When NaMgTlF4 [I4mm] is calculated with optB88-vdW, the heat of formation is -3.01 eV atom⁻¹.

We ran HISS+SOC on tetragonal TaPd₂Al [#123] (+1% biaxial strain in the (001) plane) and found that its density of states N(E) averaged over approximately EF ± 0.2 eV is 0.479 states/eV per atom, its average Fermi velocity is 6.331 10⁵ m/s, its ΔE vs. the undeformed cell is 1.348 meV atom⁻¹ and its mean in-plane stress σ∥ (positive = tensile) is 2.011 GPa.

Measurements on unstrained Nb (Im-3m) find a plasma energy of 7.21 eV (from infrared Drude fit, optical), a plasma energy of 7.91 eV (from infrared Drude fit, optical) and a product of resistivity and mean free path of 3.7 10⁻¹⁶ Ω m² (the empirical constant of Goodman and Kuhn). We ran SG4 on bcc Nb (-2% biaxial strain in the (001) plane) and found that its density of states N(E) averaged over approximately EF ± 0.2 eV is 1.471 states/eV per atom, its average Fermi velocity is 5.705 10⁵ m/s, its direction-averaged ωp is 9.534 eV, its ab-plane unscreened plasma frequency is 9.641 eV, its ωp ∥ c is 9.317 eV and its direction-averaged ρλ is 3.772 10⁻¹⁶ Ω m².

Measurements on SiC (4H, P63mc) at ambient pressure find a band gap of 3.27 eV. We ran DFT (LDA) on 4H-SiC (at 10 GPa) and found that its theoretical electronic band gap is 2.19 eV.

We ran B3PW91 on CS2 [Cmce] (at 6 GPa) and found that its theoretical electronic band gap is 3.25 eV.

We ran HISS on monoclinic TaNbGaB [#8] and found that its density of states N(E) averaged over approximately EF ± 0.4 eV is 0.255 states/eV per atom and its enthalpy of mixing ΔH_mix from the R3m end members Ta₂GaB and Nb₂GaB is -2.017 meV atom⁻¹.

We ran DFT-HSE06 on monoclinic Cd₂Sn₂AsSb₃ [#5] (-1.5% uniaxial strain along [100]) and found that its ΔE vs. the undeformed cell is 1.009 meV atom⁻¹ and its σ_uniaxial (tensile > 0) is -0.834 GPa.

We ran DFT-HSE06 on Si4GeSn3 [Pmm2] (at 0.5 GPa) and found that its theoretical electronic band gap is 0.37 eV.

We ran rVV10 on tetragonal Cr₂IrAu₅ [#139] and found that its magnetic moment per atom is 0.99 μ_B/atom.

We ran DFT-PBEsol on tetragonal Ru₂CuAl [#139] (on the lattice of Pt2CuAl) and found that its bulk resistivity × MFP, basal plane is 5.260 10⁻¹⁶ Ω m² and its c-axis resistivity–mean free path product is 5.813 10⁻¹⁶ Ω m².

When IrPt3Rh4 [R-3m] is calculated with HSE03, the V/N is 14.2 Å^3/atom.

We ran PBEsol+DMFT on full-Heusler TaFe₂Al (+1.6% biaxial strain in the (110) plane) and found that its maximum dynamically screened moment of a d shell in the paramagnetic state is 0.049 μ_B and its largest instantaneous d-electron local moment is 1.633 μ_B.

When tetragonal TiNi₂Si₂ [#139] is calculated with DFT-r2SCAN (remark: without LO-TO splitting), the highest optical phonon frequency at Γ is 554 cm^-1.

Measurements on WS2 (R3m) at ambient pressure find a volume of 17.74 Å³/atom (diffraction). We ran r²SCAN+D3(BJ) on rhombohedral WS₂ (at 0.5 GPa) and found that its V/N is 17.8 Å^3/atom.

We ran DFT-r2SCAN on Ti6NiAs2 [P-62m] and found that its V/N is 15.5 Å^3/atom.

Experiment gives B (R-3m) a volume of 7.32 Å³/atom (diffraction). We ran DFT-PBEsol on alpha-B [#166] and found that its V/N is 7.1 Å^3/atom.